DFT results

DFT (PBEsol) predicts that MgO [P6₃/mmc] has a density of 1.868 g/cm³, a mean distance to the nearest neighbour of 1.894 Å, a lattice constant a of 3.280 Å and a shortest distance from Mg to another atom of 1.894 Å. When MgO (periclase, Fm-3m) is measured, the density is 3.6 g/cm³ (specific gravity).

optB88-vdW gives YSc₂In₂N₅ [Imm2] a calculated band gap of 1.00 eV.

DFT (PBE) predicts that Cr2F5 [C2/c] (-2.25% uniaxial strain along [010]) has a longest distance from Cr to its first shell of neighbours of 1.987 Å and a mean transverse strain of 0.079 %.

DFT (PBE) predicts that InSc₃N₄ [Pmm2] (ε_biax = +3% in the (001) plane) has a volume of 14.3 Å³/atom.

EAM (force field) predicts that CoCuAl [P3m1] (remark: doubtful: it relaxed to a cell whose proportions differ from the given one's by over 8%) has a shear modulus (Hill average) of 30.17 GPa, a Young's modulus (Hill average) of 80.70 GPa, an elastic constant C11 of 133.7 GPa, an elastic constant C12 of 60.78 GPa, an elastic constant C13 of 49.35 GPa and an elastic constant C33 of 159.0 GPa.

PET-MAD-S 1.6 (machine-learned potential) predicts that a sheet of HfZrSe4 (+3% uniaxial strain along a shortest lattice vector) has a lowest optical phonon at the zone centre (negative if imaginary) of 56.05 cm⁻¹.

DFT (PBE) predicts that Li₄SrS₂Br₂ [P4/mmm] has a hole mass (harmonic mean over directions) of 0.962 m_e, a shear modulus (Hill average) of 13.76 GPa, a Young's modulus (Hill average) of 35.42 GPa, an elastic constant C11 of 54.66 GPa and an elastic constant C12 of 19.15 GPa.

PBE+D3(BJ) predicts that WS₂ [Pmn2₁] has a density of 7.726 g/cm³, a mean distance to the nearest neighbour of 2.413 Å, a lattice constant a of 3.197 Å, a lattice constant b of 5.685 Å, a lattice constant c of 11.73 Å and a mean distance from the S site to its 3 nearest neighbours of 2.435 Å. In experiments on WS2 (phase not stated), the density is 7.5 g/cm³ (hexagonal).

WC gives PbCd₂SSe₂ [Imm2] (remark: doubtful) a hole mass (harmonic mean over directions) of 1.270 m_e.

WC predicts that PdCuSnBi [P3m1] (remark: doubtful: it includes the strain energy of another functional's geometry) has a formation energy of -0.21 eV/atom.

DFT (PBE) gives PbCdS2 [P4/mmm] (at 1.5 GPa) a volume of 23.3 Å³/atom.

PET-MAD-S 1.6 (machine-learned potential) predicts that Hf4ZrN5 [I4/mmm] (+2% biaxial strain in the (001) plane, other dimensions held) has an energy relative to the unstrained cell of 16.15 meV/atom and a mean in-plane stress, positive in tension of 10.43 GPa.

optB88-vdW predicts that Ge₈SSe₃Te₄ [C2/m] has a calculated band gap of 0.49 eV.

PBE+rVV10L predicts that LaRu3Si2 [P6/mmm] has a density of states within about 0.2 eV of the Fermi level of 0.935 states/eV per atom.

PBE+D3(BJ) gives Al₂AsSb [P3m1] a mean electron effective mass of 0.11 m_e.

PBE+D3(BJ) predicts that WMoS2Se2 [P-6m2] (+3% biaxial strain in the (0001) plane) has a strain normal to the (0001) plane of -1.032 %.

DFT (PBE) predicts that a sheet of GeSe (+2% equibiaxial in-plane strain) has a lowest optical phonon at the zone centre (negative if imaginary) of 73.63 cm⁻¹.

PET-OMat-S (machine-learned potential) predicts that Cd4HgSe5 [R3m] has a lowest optical phonon at the zone centre (negative if imaginary) of 20.12 cm⁻¹.

DFT (PBE) predicts that FeNi3Si2 [P-3m1] (on the lattice of PdNi3Si2) has a calculated band gap of 0.00 eV.

HSE06@PBE predicts that GeSiO₄ [P2] (uniaxially strained by -1.5% along [001]) has a calculated smallest direct gap of 6.417 eV.

DFT-LDA gives ZnPb₃O₄ [I4mm] (remark: doubtful) a hole mass (harmonic mean over directions) of 1.127 m_e.

DFT (PBEsol) gives CoSe [P63/mmc] (at 2 GPa) a volume of 13.8 Å³/atom. In the lab, CoSe (P63/mmc) at ambient pressure shows a volume of 15.12 Å³/atom (diffraction).

SevenNet-0 (machine-learned potential) predicts that MgCo₃O₄ [Cm] (remark: without LO-TO splitting) has a highest zone-center phonon frequency of 493 cm-1.

SevenNet-0 (machine-learned potential) gives Na₂RbBiI₆ [Fm3̄m] a shear modulus (Hill average) of 6.99 GPa, a Young's modulus (Hill average) of 18.87 GPa, an elastic constant C11 of 41.61 GPa, an elastic constant C12 of 10.61 GPa, an elastic constant C44 of 3.83 GPa and a Poisson's ratio (Hill average) of 0.350.

GW (G0W0@PBEsol) gives Ga₄P₃As [P4̄m2] a calculated band gap of 1.83 eV. When GaP0.75As0.25 (alloy, F-43m) is measured, the band gap is 2.12 eV (300 K, indirect, single-crystal epitaxial film, optical measurement).

PET-MAD-S 1.6+D3(BJ) (machine-learned potential) gives PbSiN2 [R3m] a lowest optical phonon at the zone centre (negative if imaginary) of 128.8 cm⁻¹.

DFT (PBE) predicts that Sr₂BiTaO₆ [P4/mmm] (at 6 gigapascals) has a change in volume of -4.551 %.

r2SCAN meta-GGA predicts that HgBa2Ca2Cu3O8 [P4/mmm] (+2.4% uniaxial strain along [100]) has a volume of 15.1 Å³/atom.

PET-MAD-S 1.6 (machine-learned potential) predicts that CuZn₂Te₃ [P3m1] (at 2 gigapascals) has a volume of 26.3 Å³/atom.

rev-vdW-DF2 gives Zr₃GeO₈ [I4̄2m] (uniaxially strained by +1% along [100]) a calculated smallest direct gap of 4.102 eV.

HSE06 hybrid DFT predicts that As₂FeAlSe₆ [R3m] has a largest spin moment on one atom of 3.287 μB.

DFT (PBEsol) gives ZrTiNbN3 [P3m1] a lattice constant a of 3.097 Å, a lattice constant c of 7.598 Å, a density of 7.208 g/cm³, a mean distance to the nearest neighbour of 2.170 Å, a shortest distance from Ti to its first shell of neighbours of 2.121 Å and a longest distance from Ti to its first shell of neighbours of 2.151 Å.